Simulation summary

formula	symmetry	case	method	remark	result	observed
silicon carbide (SiC)	P3m1	(10-10) biaxial strain, ε<sub>∥</sub> = +3%, ε<sub>⊥</sub> = 0	HSE06	-	calculated band gap E<sub>g</sub> 2.41 eV	unstrained SiC (α, P63mc): band gap = 3.02 eV (indirect)
Sc2In2GaN5	R3m	-	PBEsol	-	volume 11.4 Å^3/atom	-
Zn<sub>5</sub>Pt<sub>3</sub>	Pmm2	-	MACE-MPA-0 (machine-learned potential)	-	lowest zone-center optical phonon frequency (negative if imaginary) 59.92 1/cm	-
PdFeB	Cm	lattice fixed to that of FeNiB	PBE	-	D(E) averaged from about 0.4 eV below to about 0.4 eV above E<sub>F</sub> 0.680 states/eV per atom; spin polarization near the Fermi level -29.72 %; largest local magnetic moment (spin contribution) 1.893 μ_B	-
SiGe	P21/m	+2% biaxial strain in the (001) plane	GFN1-xTB (tight binding)	without LO-TO splitting	highest Γ-point phonon frequency 402 1/cm	Si0.5Ge0.5 (diamond-type random alloy, Fd-3m): highest zone-centre phonon = 490 cm⁻¹ (film, 300 K, Raman scattering)
Mg3ZnO4	Pm-3m	+1.2% shear strain between [001] and [110]	PBE	-	energy relative to the unstrained structure 0.541 meV per atom; shear stress τ 1.500 GPa	-
PbHfSrBaO<sub>6</sub>	Pmm2	-	PBEsol	doubtful: it includes the strain energy of another functional's geometry	ΔE<sub>f</sub> -2.62 eV per atom	-
Hf7NbN8	C2/m	-	SevenNet-l3i5 (machine-learned potential)	-	volume 11.6 Å^3/atom	-
InGa4BN6	P3m1	-	MACE-MPA-0 (machine-learned potential)	-	lowest zone-center optical phonon frequency (negative if imaginary) -125.3 1/cm	-
2H-molybdenum ditelluride	-	(0001) plane strained biaxially by -0.75%	HSE06@PBE	-	calculated minimum direct energy gap 1.522 eV	unstrained MoTe2 (P63/mmc): smallest direct gap = 1.06 eV (spectroscopic ellipsometry)
wurtzite indium(III) arsenide	-	-	GFN1-xTB (tight binding)	-	compression modulus 53 GPa	InAs (4-coordinated, F-43m): bulk modulus = 59.2 GPa
AlNbO4	Cmmm	-1% biaxial strain in the (001) plane	rSCAN	-	electron effective mass 0.92 m₀	-